DFT results

InNaSe2 in I-42d by AM05+SOC => theoretical band gap 1.44 eV
Ga4TeS3 in P3m1, -2.25% biaxial strain in the (0001) plane by ωB97X => theoretical band gap 4.82 eV
GaCuTa4 in I422 by WC => theoretical band gap 0.00 eV
Cd2Zn2SeTe3 in Amm2 by r2SCAN+SOC => theoretical band gap 0.71 eV
CaNaP in P-62m by DFT (PBEsol) => theoretical band gap 1.28 eV
magnesium germanium nitride in R-3m, +3% biaxial strain in the (10-10) plane by PBEsol+D3(BJ) => theoretical band gap 1.89 eV; vs experimental value: MgGeN2 (Pna21): band gap 4.28 eV (film, optical transmittance)
SnAg2S2Te in Cmc21 by hybrid DFT (HSE06) => theoretical band gap 1.19 eV
AgRu3NbTi in Amm2 by SCAN => theoretical band gap 0.00 eV
MgTa2Zr in P4mm, on the lattice of MgHf2Zr by DFT (LDA) => theoretical band gap 0.00 eV
Al3Mg in Fmmm by HSE12 => theoretical band gap 0.00 eV
Hg4Mg2Se5S in Cm, +1.5% biaxial strain in the (100) plane by ωB97X => theoretical band gap 5.23 eV
Sr4Te2BrCl3 in Cm by DD-RSH-CAM => theoretical band gap 4.71 eV
sodium tantalate in R-3 by hybrid DFT (HSE06) => theoretical band gap 6.31 eV; vs experimental value: NaTaO3 (orthorhombic perovskite, Pnma): band gap 4.0 eV
Al2ScIn2N5 in R3m by DSH => theoretical band gap 2.55 eV
TiWTa2 in Fm-3m, on the lattice of Ta2WRu by hybrid DFT (HSE06) => theoretical band gap 0.00 eV
SnIn2CuSr in I4mm by DFT (PBEsol) => theoretical band gap 0.00 eV
YAg2CsCl6 in R-3 by r2SCANh+SOC => theoretical band gap 4.54 eV
HgTl2F2 in I4/mmm by HLE17 => theoretical band gap 2.09 eV
FrBrCl in C2/m, at 4 GPa by DD-r2SCANH => theoretical band gap 4.02 eV
Cu3Pd2Ba in P6/mmm by DFT (LDA) => theoretical band gap 0.00 eV
SnCl3 in C2/m by HSE06+D3 => theoretical band gap 3.96 eV
Ca4TeSeF4 in Cmmm, +1% biaxial strain in the (001) plane by DFT (PBEsol) => theoretical band gap 2.08 eV
gamma-indium monoselenide in R3m, -3% biaxial strain in the (0001) plane, other dimensions held by HSE06+D3(BJ) => theoretical band gap 1.64 eV; vs experimental value: unstrained InSe (R3m): band gap 1.35 eV (at an unstated temperature, from exciton peaks in transmission)
YFBr2 in Immm by HSE06+D3(BJ) => theoretical band gap 4.73 eV